First-principles data

1. TlScS2O8 (C2/m, no. 12): r2SCAN meta-GGA r2SCAN gap without SOC 5.04 eV
2. Na2S·5H2O (Cmcm, no. 63): r2SCAN meta-GGA r2SCAN gap without SOC 4.02 eV
3. Ba3(BO3)Br3 (P-1): r2SCAN meta-GGA r2SCAN gap without SOC 4.65 eV
4. Ga2Tl2Sb2O7 (P-3m1, no. 164): r2SCAN meta-GGA r2SCAN gap without SOC 3.25 eV
5. C11H17Br2InN4OS (P-1, no. 2): r2SCAN meta-GGA r2SCAN gap without SOC 2.06 eV
6. ScAuBaS3 (P21/m, no. 11): r2SCAN meta-GGA r2SCAN gap without SOC 0.25 eV
7. strontium diselenite (SrSe2O5) (P-1, no. 2): r2SCAN meta-GGA r2SCAN gap without SOC 3.77 eV
8. Li2NaSbBr6 (R3, no. 146): r2SCAN meta-GGA r2SCAN gap without SOC 3.28 eV
9. SnRbBr2Cl (I4/mcm, no. 140): r2SCAN meta-GGA r2SCAN gap without SOC 1.14 eV
10. AuTeBr8 (P-1, no. 2): r2SCAN meta-GGA r2SCAN gap without SOC 1.10 eV
11. pyrite-type cobalt phosphosulfide: r2SCAN meta-GGA r2SCAN gap without SOC 1.41 eV; vs experiment: CoPS (pyrite-type derivative, tetragonal): band gap 0.4 eV (298 K)
12. SrCl2F8 (I422, no. 97): r2SCAN meta-GGA r2SCAN gap without SOC 3.91 eV
13. Mg4TiN4 (P-1): r2SCAN meta-GGA r2SCAN gap without SOC 2.23 eV
14. Cd2KIO6 (R3, no. 146): r2SCAN meta-GGA r2SCAN gap without SOC 1.84 eV
15. NbGaSr2O6 (C2/m, no. 12): r2SCAN meta-GGA r2SCAN gap without SOC 3.90 eV; vs experiment: NbGaSr2O6 (I4/m): band gap 3.8 eV (powder, diffuse reflectance)
16. SnPtS (P213, no. 198): r2SCAN meta-GGA r2SCAN gap without SOC 0.87 eV
17. Lu3PO3 (C2/m): r2SCAN meta-GGA r2SCAN gap without SOC 1.57 eV
18. CuBaSeF (P4/nmm, no. 129): r2SCAN meta-GGA r2SCAN gap without SOC 1.73 eV; vs experiment: band gap 3.0 eV (optical measurement)
19. PbSrTe2 (P4/mmm, no. 123): r2SCAN meta-GGA r2SCAN gap without SOC 1.42 eV
20. ScGaS2 (P63/mmc): r2SCAN meta-GGA r2SCAN gap without SOC 0.61 eV
21. C8H4BrNO3 (Pna21, no. 33): r2SCAN meta-GGA r2SCAN gap without SOC 2.84 eV
22. Al2BaAs2 (P21/c, no. 14): r2SCAN meta-GGA r2SCAN gap without SOC 1.30 eV
23. Mg3IrH5 (C2): r2SCAN meta-GGA r2SCAN gap without SOC 0.12 eV
24. In2TeS4 (I4/m): r2SCAN meta-GGA r2SCAN gap without SOC 1.87 eV
25. C8H2N10O9 (Fdd2, no. 43): r2SCAN meta-GGA r2SCAN gap without SOC 2.90 eV
26. Ta3Se2 (Aem2, no. 39): r2SCAN meta-GGA r2SCAN gap without SOC 0.12 eV
27. TeSe3O (P1, no. 1): r2SCAN meta-GGA r2SCAN gap without SOC 1.51 eV
28. Y2Ge2O7 (P-1): r2SCAN meta-GGA r2SCAN gap without SOC 4.28 eV
29. InKBr3 (P-3, no. 147): r2SCAN meta-GGA r2SCAN gap without SOC 2.82 eV
30. HfCs2Cl4F2 (C2/m, no. 12): r2SCAN meta-GGA r2SCAN gap without SOC 4.85 eV
31. C8H15F6N2P (P21/m, no. 11): r2SCAN meta-GGA r2SCAN gap without SOC 5.46 eV
32. HgPb2O2F2 (C2/m, no. 12): r2SCAN meta-GGA r2SCAN gap without SOC 2.81 eV